- Y$_2$ScInN$_4$ [Cmmm], -3% uniaxial strain along [010], other dimensions held: RS-DDH computed minimum vertical band gap 1.512 eV
- HfTiO$_4$ [I4$_1$md], +1.2% uniaxial strain along [001]: LMBJ computed minimum vertical band gap 3.646 eV
- Zn$_6$S$_2$TeSe$_3$ [P1]: GLLB-SC computed minimum vertical band gap 2.360 eV
- B3 ZnO: QSGW computed minimum vertical band gap 3.842 eV; vs measured: band gap = 3.27 eV (zinc blende)
- CsRbV$_2$N$_4$ [F$\bar{4}$3m], +1% uniaxial strain along [110]: AM05 computed minimum vertical band gap 0.509 eV
- InAl3PAs3 [Pmm2], at 2 GPa: GW (G₀W₀@PBEsol) computed minimum vertical band gap 1.840 eV
- CsCl2 [I4/mmm]: HSE06 computed minimum vertical band gap 3.375 eV
- SrGaInS$_4$ [P4/nbm]: LMBJ computed minimum vertical band gap 3.769 eV
- Lu$_3$Y$_2$GaN$_6$ [P$\bar{6}$m2], on the lattice of Sc3Y2GaN6: LDA computed minimum vertical band gap 1.135 eV
- stannite Cu2CdSnSe4 [I-42m], -3.6% biaxial strain in the (100) plane: LAK computed minimum vertical band gap 0.201 eV; vs measured: unstrained Cu2CdSnSe4 (stannite, I-42m): band gap = 0.9 eV (298 K)
- RbLaSnBr6 [P312]: PBEsol computed minimum vertical band gap 3.107 eV
- NaCdIrH$_6$ [F$\bar{4}$3m], at 2.5 GPa: HISS+SOC computed minimum vertical band gap 5.536 eV
- Ba$_3$MoO$_6$ [C2/m], +1.5% biaxial strain in the (001) plane, other dimensions held: HSE06 computed minimum vertical band gap 3.707 eV, energy difference ΔE with respect to the unstrained lattice 4.714 meV/atom, mean in-plane stress (negative in compression) 2.920 GPa
- ThOsH$_6$ [R$\bar{3}$m], +2% biaxial strain in the (10-10) plane: HSE12 computed minimum vertical band gap 4.037 eV
- MgZn$_4$Se$_5$ [I$\bar{4}$m2]: RS-DDH+SOC computed minimum vertical band gap 2.590 eV
- alpha-cristobalite SiO$_2$ [P4$_1$2$_1$2], -1% biaxial strain in the (100) plane: r²SCANh computed minimum vertical band gap 7.175 eV; vs measured: unstrained SiO2 (P42/mnm): optical gap = 8.75 eV (single crystal, 290 K, optical absorption threshold)
- fluorite-type SrCl$_2$, -1.6% uniaxial strain along [110]: evGW0@r²SCAN computed minimum vertical band gap 8.585 eV; vs measured: unstrained SrCl2 (Fm-3m): band gap = 7.5 eV (Cl K and L2)
- Cs$_2$LiInCl$_6$ [P$\bar{3}$m1]: r2SCAN computed minimum vertical band gap 4.237 eV
- MgSe$_2$ [Pnnm]: r2SCAN computed minimum vertical band gap 1.605 eV
- rutile MgF2 [P42/mnm], +4.5% shear strain between [001] and [110]: HSE06@PBE computed minimum vertical band gap 9.314 eV; vs measured: unstrained MgF2 (P42/mnm): band gap = 12.2 eV
- Rb2NaIrCl6 [I4/m]: HSE06 computed minimum vertical band gap 3.208 eV, isotropic shear modulus μ (Hill approximation) 7.58 GPa, isotropic Young's modulus in the Voigt–Reuss–Hill (VRH) scheme 20.43 GPa, elastic stiffness coefficient c$_{11}$ 36.12 GPa, elastic stiffness coefficient c$_{12}$ 15.86 GPa, elastic stiffness coefficient c$_{13}$ 16.19 GPa
- Y$_2$SiMoO$_8$ [I$\bar{4}$]: PBEsol+U computed minimum vertical band gap 2.505 eV
- MgV$_2$O$_6$ [C2/m], -3.6% uniaxial strain along [100], other dimensions held: evGW0@r²SCAN (remark: doubtful: a label or description may not fit the structure that was computed) computed minimum vertical band gap 5.527 eV
- CaMgBiBr [R$\bar{3}$m], on the lattice of CaMgBiI: HISS+SOC computed minimum vertical band gap 1.621 eV
- Cs$_3$AuO [Pm$\bar{3}$m]: M06-HF computed minimum vertical band gap 6.665 eV
- K$_2$MgCdP$_2$ [P$\bar{4}$m2], on the lattice of K2MgCdAs2: PBEsol computed minimum vertical band gap 0.804 eV
- ScAl$_2$N$_3$ [I$\bar{4}$m2], -0.75% uniaxial strain along [100]: HSE06 computed minimum vertical band gap 3.598 eV
- Zr3TiSe8 [R-3m]: TASK computed minimum vertical band gap 0.603 eV
- Ba$_3$HfZr$_2$O$_9$ [P$\bar{3}$m1], +3.38% shear strain between [0001] and [11-20]: GW (G₀W₀@r²SCAN) computed minimum vertical band gap 5.006 eV
- AuAgIn2O4 [P-6m2], at 4 GPa: HISS computed minimum vertical band gap 3.319 eV
- BaPbF$_6$ [R$\bar{3}$m], on the lattice of BaSnF6: LDA (VWN) computed minimum vertical band gap 3.137 eV
- Rb$_2$PbCd$_2$Se$_4$ [C2/m], +1% uniaxial strain along [010]: r²SCAN+rVV10 computed minimum vertical band gap 2.211 eV